Task: estimate the PBEsol+D3 result for Ca2ZnO2Cl2 (I4/mmm).
Answer: calculated lowest direct band-gap energy E_dir 3.309 eV

Task: estimate the GW (G0W0@PBEsol) result for orthorhombic perovskite barium metatitanate (+1.5% uniaxial strain along [001]).
Answer: calculated lowest direct band-gap energy E_dir 4.298 eV
In experiments on unstrained BaTiO3 (tetragonal, P4mm), the smallest direct gap is 3.05 eV (single crystal, 298 K, from k^2 extrapolation, optical absorption edge).

Q: What does HSE06@PBE give for HfSi5N8 (R-3m)?
A: The calculated lowest direct band-gap energy E_dir is 3.265 eV.

Q: What does HSE06@PBE give for ordered AgAl0.5In0.5Te2 (I-4) (-0.8% biaxial strain in the (001) plane)?
A: The calculated lowest direct band-gap energy E_dir is 1.416 eV.

Task: estimate the rSCAN result for ScSb3SeTe5 (Cm).
Answer: calculated lowest direct band-gap energy E_dir 0.604 eV

Task: estimate the DFT-PBEsol result for TiGeO4 (P-42_1m) (on the lattice of SnGeO4).
Answer: calculated lowest direct band-gap energy E_dir 1.213 eV

Task: estimate the DFT-PBEsol result for GaAl2As3 (I-4m2) (+2% biaxial strain in the (001) plane).
Answer: calculated lowest direct band-gap energy E_dir 0.772 eV

Task: estimate the HSE03 result for an atomically thin sheet of ordered Hf0.5Zr0.5SSe.
Answer: calculated lowest direct band-gap energy E_dir 1.266 eV

Task: estimate the DFT (LDA) result for SiO2 (C2).
Answer: calculated lowest direct band-gap energy E_dir 5.550 eV
In experiments on SiO2 (P42/mnm), the optical gap is 8.75 eV (single crystal, 290 K, optical absorption threshold).

Task: estimate the hybrid DFT (HSE06) result for 1T-hafnium(IV) selenide (P-3m1) (+1% biaxial strain in the (0001) plane, other dimensions held).
Answer: calculated lowest direct band-gap energy E_dir 2.088 eV
In the lab, unstrained HfSe2 (1T, P-3m1) shows a smallest direct gap of 2.02 eV (reflectivity).

Q: What does HSE06@PBE give for ilmenite sodium metabismuthate (at 1.5 GPa)?
A: The calculated lowest direct band-gap energy E_dir is 2.592 eV.

Q: What does DFT (LDA) give for CuInPI (I2_12_12_1) (-3% biaxial strain in the (100) plane) (remark: doubtful: the gap is so narrow that the bands may be crossed or inverted)?
A: The calculated lowest direct band-gap energy E_dir is 0.520 eV.